Computed values

AlSi₂P(116) surface in I4̄2d; DFT-r2SCAN; specific surface energy: 0.96 J/m2
PbHfS3 in Pnma; DFT-r2SCAN; cell volume per atom: 24.3 Å³ per atom; vs measured: volume = 23.40 Å³/atom (diffraction)
Hf₇ZrO₁₆ in P1̄; DFT-HSE06; theoretical band gap: 5.59 eV
Ti₃VO₈ in C222, element: V; PBEsol+U+V (U and V by linear response); largest atomic magnetic moment from PBEsol+U+V: 0.81 μ_B
Ag2ZnSnS4 in I-42m; r2SCAN+rVV10; elastic shear modulus: 17 GPa; E: 46 GPa
antiperovskite Y₃TlC; DFT-r2SCAN; cell volume per atom: 23.7 Å³ per atom
ferric titanate in C2/c; r2SCAN+U; maximum on-site magnetic moment: 3.84 μ_B; magnetization: 0.00 T; energy by which FM order is favored over the best competing order: -151 meV per magnetic atom
BaSc2Te4 in Pnma; r2SCAN+rVV10; B_0: 48 GPa
Os₂Al₃ in I4/mmm; DFT-r2SCAN; B_0: 220 GPa
Li₇Nb₁₂O₂₄ in P1̄; DFT-r2SCAN (remark: the magnetic order is undecided); maximum on-site magnetic moment: 0.17 μ_B; magnetization: 0.06 T; absolute value of the spin polarization at E_F: 27 %
LuFe₄B in P6/mmm; DFT-r2SCAN; elastic shear modulus: 93 GPa; E: 234 GPa
potassium yttrium carbonate in C2/c; DFT-r2SCAN; magnetic moment: 0.00 μB/atom